crystal, space group, theory, cell volume per atom [Å³ per atom], experimental value
TlCoF₅, "C2/c, #15", r2SCAN+U, 14.4, -
ScCrF5, Pnma, r2SCAN+U, 14.7, -
IrZn₂Sb, "Pnma, #62", r2SCAN+rVV10, 17.3, -
SrAuSnF₇, "Ima2, #46", r2SCAN, 15.1, -
trirutile-type lithium hexafluorotitanate, -, r2SCAN, 10.5, volume = 10.64 Å³/atom (diffraction)
GaHfN₂, "Cm, #8", r2SCAN, 12.3, -
Sc₂GaB₂, "P-6m2, #187", r2SCAN, 14.0, -
Ga3Te2, R-3m, r2SCAN+rVV10, 28.5, -
Cr₃Si₄O₁₂, "C2, #5", r2SCAN+U+rVV10, 10.8, -
VWNi₂, "R-3m, #166", r2SCAN, 12.3, -
ferrous oxide, "C2/c, #15", r2SCAN+U, 10.5, "FeO (R-3m): volume = 10.07 Å³/atom (8 K, diffraction)"
Li₃Ti₃SbTe₄, "R3m, #160", r2SCAN, 23.5, -
YMo₂Mn, "P-1, #2", r2SCAN, 19.4, -
monoclinic germanium phosphide, -, r2SCAN, 22.8, "volume = 20.75 Å³/atom (90 K, diffraction)"
Ge₂WO₇, "P2₁/c, #14", r2SCAN+rVV10, 10.0, -
Bi2SiTe5, P-1, r2SCAN+rVV10, 34.0, -
TaAu2, P6/mmm, r2SCAN, 17.1, -
Ti₂VRu₆Ge₃, "I4/mmm, #139", PBEsol, 13.4, -
PdGa2Se4, I4/m, r2SCAN+rVV10, 23.4, -
Hf₂MoO₆, "P-1, #2", r2SCAN+U, 11.2, -
V₄ZnSi₃, "R3, #146", r2SCAN, 13.4, -
Ga3SbAs2, Imm2, r2SCAN+rVV10, 24.4, -
Nb₃Rh₂As₂, "Pbam, #55", r2SCAN+rVV10, 16.0, -
ordered W₀.₅Mo₀.₅S₄, "P1, #1", r2SCAN+rVV10, 23.1, -